* orthorhombic Cl2Pb(100) surface, film thickness 15.1 Å: optB86b-vdW computed Eg 2.77 eV [lab value: bulk Cl2Pb (orthorhombic, Pnma): band gap 4.88 eV (298 K)]
* 2H-S2Sn (P-3m1), 2D sheet, 2L: HSE06 hybrid DFT computed Eg 2.33 eV [lab value: S2Sn (P-3m1): band gap 2.27 eV (monolayer)]
* Mo4SSe7 (P3m1), Al_Mo (site 2 of 4), substituted fraction x = 1/12: DFT-LDA (remark: doubtful: it includes the strain energy of another functional's geometry) substitution energy 2.74 eV
* Mg2Sn2As3 (R3m), (11-20) surface, 8.1 Å film: r2SCAN meta-GGA ionisation energy 4.67 eV
* ZnWO4 (P2/c), neutral O interstitial, 24-atom cell: DFT (PBE) maximum host-atom displacement 0.641 angstrom
* HfMo (Cmmm): DFT (PBE) average volume per atom 18.4 Å³ per atom
* FeB-type HfSi (Pnma): PET-OMAD-S (machine-learned potential) average volume per atom 16.7 Å³ per atom [lab value: volume 16.97 Å³/atom (diffraction)]
* VSe2 (P-3m1), sheet, 1 layer: PBE+D3(BJ) (remark: not the ground state) energy of cleavage 0.60 J m⁻²